Calculated properties

Q: What does DFT-r2SCAN give for a (110)-oriented surface of YScAgCu [F-43m] (thickness t = 9.7 Å)?
A: The average nearest-neighbour interatomic distance is 2.756 angstrom, the film thickness measured between the outermost atomic centers is 7.951 angstrom and the min. internuclear distance is 2.713 angstrom.

Task: estimate the vdW-DF-cx result for a neutral sulfur-on-phosphorus antisite in a sheet of AlPSiS (cell size N_atoms = 48) (remark: doubtful: the cell's symmetry or starting geometry may have kept it from a lower structure).
Answer: workfunction 4.44 eV

Q: What does DFT-HSE06 give for M-type LuTaO4 [C2/c]?
A: The average volume per atom is 12.0 Å³/atom.
Experiment gives LuTaO4 (P2/c) a volume of 11.92 Å³/atom (diffraction).

Q: What does r2SCAN+SOC give for Zn substituting for Sn in Rh3Sn [Pm-3m] (1 in 8)?
A: The mean density of states in a window of roughly ±0.4 eV centred on EF is 0.992 states/eV per atom.

Q: What does PBEsol+SOC give for a (10-11)-oriented surface of Co7Pt6 [R-3m] (thickness t = 4.0 Å)?
A: The magnetization M is 1.21 μ_B/atom.

Task: estimate the mBEEF result for a (001) thin film of MgRhZn (film thickness ~14 Å, plane indexed on the ordered lattice, Ag replacing the outermost Mg atoms).
Answer: mean density of states in a window of roughly ±0.2 eV centred on EF 0.353 states/eV per atom

Q: What does DFT-PBEsol give for Cd25Fe2S27 [R3m] (far pair) (remark: doubtful)?
A: The E(pair) − E(isolated defects) is 0.282 eV.

Q: What does PET-OMat-S (machine-learned potential) give for a neutral aluminum-site vacancy (4-fold site) in IrAl6Si2 [P31m] (vs. pure elements, 27 atoms/cell)?
A: The E_form is 1.24 eV.

Q: What does DFT-HSE06 give for a (010)-oriented surface of alpha-Rb2Te (thickness t = 8.2 Å)?
A: The calculated bandgap energy is 2.01 eV.
When bulk Rb2Te (phase not stated) is measured, the band gap is 3.3 eV.

Task: estimate the r2SCAN+D4 result for the (10-10) surface of Na3Bi [P-3c1] (13.5 Å film).
Answer: IP 3.55 eV

Task: estimate the DFT-r2SCAN result for the (100) surface of Sr2MgBi2 [Cmc21] (7.3 Å film).
Answer: IP 3.79 eV

Q: What does r2SCAN+D3(BJ) give for Hf3TiBr10I2 [Cm]?
A: The largest on-site spin moment is 1.476 Bohr magnetons.

Task: estimate the DFT-HSE06 result for a (100) thin film of WIr3 (~9 Å thick ({0001} of the parent hexagonal lattice), outermost Ir replaced by Rh).
Answer: workfunction 5.14 eV

Task: estimate the DFT-HSE06 result for CdHg5S2Te4 [P3m1].
Answer: calculated occupied-unoccupied gap 0.000 eV

Task: estimate the DFT (LDA) result for a neutral nickel-site vacancy in CaPdNiAl5 [Imm2] (vs. pure elements, 32 atoms/cell) (remark: doubtful: it includes the strain energy of another functional's geometry).
Answer: E_form 1.98 eV

Task: estimate the DFT-PBEsol result for a (010) film of ScBiS2 (about 7 Å thick ({11-20} on the underlying hexagonal axes), with La for the outermost Sc).
Answer: average nearest-neighbour interatomic distance 2.603 angstrom, thickness between the outermost atoms 5.980 angstrom and minimum distance d_min from a substitution site to any atom in the rest of the slab 2.683 angstrom

Q: What does SCAN give for a lead-for-gallium substitution in GaAlB2As4 [Amm2] (1-in-4 replacement) (remark: doubtful: it includes the strain energy of another functional's geometry)?
A: The energy of substitution is 2.69 eV.

Task: estimate the mBEEF result for Y4TeSSe4 [Cm].
Answer: average volume per atom 29.9 Å³/atom

Task: estimate the DFT-r2SCAN result for a neutral La vacancy in CaLaCo4 [F-43m] (24-atom cell, from the pure elements).
Answer: E_form 0.89 eV

Task: estimate the PBE0@PBE result for a two-dimensional structure of In2SeS.
Answer: IP 6.94 eV

Task: estimate the DFT-r2SCAN result for Cs2RuO2Cl4 [I4/mmm].
Answer: hole conductivity effective mass (directional harmonic mean) 3.552 m₀

Q: What does PET-OMat-S (machine-learned potential) give for a neutral V-on-Ru antisite in V6RuPd [Pm-3] (32-atom cell, from the pure elements)?
A: The E_form is 0.82 eV.

Task: estimate the DFT-r2SCAN result for a (010)-oriented surface of CoPS [Pmn2_1] (thickness t = 17.5 Å).
Answer: average nearest-neighbour interatomic distance 2.168 angstrom, film thickness measured between the outermost atomic centers 17.27 angstrom and min. internuclear distance 2.096 angstrom

Q: What does rSCAN give for NiPdGe [P-62m]?
A: The mean density of states in a window of roughly ±0.4 eV centred on EF is 0.410 states/eV per atom.